Experiment gives BaI2 (Pnma) a volume of 42.18 Å³/atom (diffraction). With r²SCAN+rVV10, we obtain for orthorhombic BaI2 a mean atomic volume of 41.7 Å³ per atom.
Calculations on Pd4HgPb7 (space group P-43m) with DFT-r2SCAN yield a mean atomic volume of 25.1 Å³ per atom.
With DFT-r2SCAN, we obtain for Zr2AsTe (space group P6_3/mmc) a mean atomic volume of 22.7 Å³ per atom.
Calculations on Fe3V3AsTe3 (space group R3m) with DFT-r2SCAN yield a mean atomic volume of 19.4 Å³ per atom.
With DFT-r2SCAN, we obtain for Pb2Nd2O7 pyrochlore a mean atomic volume of 14.7 Å³ per atom.
With r²SCAN+U, we obtain for MnF4 (space group P4_332) a mean atomic volume of 16.4 Å³ per atom.
When Pb(SCN)Cl (Pnma) is measured, the volume is 20.74 Å³/atom (293 K, diffraction). With r²SCAN+rVV10, we obtain for Pb(SCN)Cl (space group Pnma) a mean atomic volume of 20.4 Å³ per atom.
Calculations on K2Na3Au5H15 (space group Fmmm) with DFT-r2SCAN yield a mean atomic volume of 12.7 Å³ per atom.
Calculations on RbNaBe2P2 (space group P-3m1) with DFT-r2SCAN yield a mean atomic volume of 19.7 Å³ per atom.
With rev-vdW-DF2, we obtain for Cd2P2Se6 (space group P-31m) a mean atomic volume of 25.3 Å³ per atom.
In experiments on SrGaSiH (P3m1), the volume is 19.00 Å³/atom (diffraction). With DFT-r2SCAN, we obtain for SrGaSiH (space group P3m1) a mean atomic volume of 18.7 Å³ per atom.
Calculations on Ra2MgCl6 (space group Fm-3m) with r²SCAN+rVV10 yield a mean atomic volume of 26.0 Å³ per atom.